Computed values

## rhombohedral germanium(II) telluride, +2.4% uniaxial strain parallel to [0001]
PBEsol results
a-axis length: 4.143 angstrom
c: 10.74 angstrom
calculated density: 6.250 g/cm^3
average distance from each atom to its closest neighbor: 2.821 angstrom
minimum first-shell coordination distance d_min of Ge: 2.821 angstrom
maximum first-shell bond length around germanium: 3.172 angstrom
experimental value: unstrained GeTe (R3m): density 6.2 g/cm³; unstrained GeTe (rhombohedral, R3m): a = 4.156, c = 10.663 Å (hexagonal axes)

## trigonal MoWS₃Se (P3m1, trigonal), -0.5% equibiaxial strain in (0001)
PBE+D3(BJ) results
a-axis length: 3.167 angstrom
c: 12.28 angstrom
calculated density: 7.080 g/cm^3
average distance from each atom to its closest neighbor: 2.423 angstrom
minimum first-shell coordination distance d_min of W: 2.403 angstrom
maximum first-shell bond length around tungsten: 2.523 angstrom

## hexagonal In₃MnHo₁₀ (P6₃/mmc, hexagonal)
PBE results
a-axis length: 9.630 angstrom
c: 9.676 angstrom

## layered perovskite MoSr₂O₄ (I4/mmm, tetragonal), external pressure of 4 GPa
PBEsol results
a-axis length: 3.850 angstrom
c: 12.72 angstrom
calculated density: 5.907 g/cm^3
average distance from each atom to its closest neighbor: 2.100 angstrom
minimum first-shell coordination distance d_min of O: 1.925 angstrom
maximum first-shell bond length around oxygen: 2.088 angstrom
experimental value: MoSr2O4 (K2MgF4 type, I4/mmm) at ambient pressure: a = 3.92, c = 12.84 Å

## ScGe2GaTe5 (P3m1)
rVV10 results
a-axis length: 4.182 angstrom
c: 17.61 angstrom
calculated density: 5.591 g/cm^3
average distance from each atom to its closest neighbor: 2.874 angstrom

## 1T-stannic selenide (P3̄m1, trigonal), +0.5% uniaxial strain parallel to [112̄0]
PBE+D3(BJ) results
a-axis length: 3.843 angstrom
c: 5.995 angstrom
calculated density: 5.972 g/cm^3
average distance from each atom to its closest neighbor: 2.729 angstrom
minimum first-shell coordination distance d_min of Se: 2.729 angstrom
maximum first-shell bond length around selenium: 2.736 angstrom
experimental value: unstrained SnSe2 (P-3m1): a = 3.81, c = 6.14 Å (single crystal); unstrained SnSe2 (trigonal, P-3m1): density 6.01 g/cm³

## tetragonal InAlCdTe₄ (I4̄, tetragonal), external pressure of 1 GPa
PBEsol results
a-axis length: 6.067 angstrom
c: 12.12 angstrom
calculated density: 5.692 g/cm^3
average distance from each atom to its closest neighbor: 2.675 angstrom
minimum first-shell coordination distance d_min of Cd: 2.806 angstrom
maximum first-shell bond length around cadmium: 2.806 angstrom

## hexagonal SnTiCu (P6₃mc, hexagonal)
PBE results
a-axis length: 4.414 angstrom
c: 6.067 angstrom
calculated density: 7.466 g/cm^3
average distance from each atom to its closest neighbor: 2.660 angstrom
experimental value: a = 4.397, c = 6.017 Å (powder)